Simulation summary

Hf2O(AsO4)2 in #12, temperature: 300
functional: Boltzmann equation in PET-MAD, on a structure that the potential relaxed and DFT didn't
proportion of lattice thermal conductivity due to interband phonon tunnelling at 300 K (Boltzmann transport, machine-learned interatomic potential): 10.27 %
relative contribution of four-phonon processes to the scattering of heat-carrying modes at 300 K, from the Boltzmann transport equation with a machine-learned potential: 14.2 %
Λ50 at 300 K (phonon BTE, MLIP): 18.9 nm
MLIP lattice thermal conductivity in the a direction at 300 K from the phonon BTE: 2.64 W/m-K
κL along b at 300 K (BTE, MLIP): 5.08 W/m-K
lattice thermal conductivity along the c axis at 300 K (BTE, MLIP): 2.26 W/m-K

Na3Pd4Ge4 in #217
functional: r²SCAN
crystallographic density Dx: 5.85 g cm⁻³
energy above the convex hull of competing phases: 20 meV atom⁻¹
energy of cohesion: 3.60 eV per atom
N(EF): 0.31 per eV per atom

monoclinic MnSb2S4
functional: r2SCAN+rVV10
V/N: 23.5 Å³ per atom
lab value: MnSb2S4 (Pnma): volume 22.45 Å³/atom (diffraction)

Tl5SbO5 in Cmc21
functional: r²SCAN
ΔHf: -1.04 eV per atom

jeppeite (potassium hexatitanate) in #12
functional: r²SCAN
crystallographic density Dx: 3.57 g cm⁻³
energy above the convex hull of competing phases: -21 meV atom⁻¹
energy of cohesion: 6.38 eV per atom
lab value: density 3.3 g/cm³ (single crystal, whisker)

orthorhombic calcium hafnate
functional: r2SCAN+rVV10
shear modulus μ: 102 GPa
Young's modulus (Y): 256 GPa

Bi4MgTe7 in P-3m1
functional: r2SCAN+rVV10
net spin moment: 0.00 μB per atom

K3Ca(BO3)2 in #12
functional: r²SCAN
maximum local moment m_max: 0.12 μ_B
magnetic polarization J: 0.07 T

Cd4ZnS5 in #36
functional: r²SCAN
shear modulus μ: 20 GPa
Young's modulus (Y): 53 GPa

CsAgCu2Cl4 in I222
functional: r2SCAN+rVV10
bulk elastic modulus: 16 GPa

Cu2SiSe2S in #36
functional: r²SCAN
shear modulus μ: 34 GPa
Young's modulus (Y): 89 GPa

MgSc2O4 in #64
functional: r2SCAN with the gap of HSE06, with independent particles
extinction coefficient k of the film at 193 nm: 0.20
film RI at 193 nm: 2.69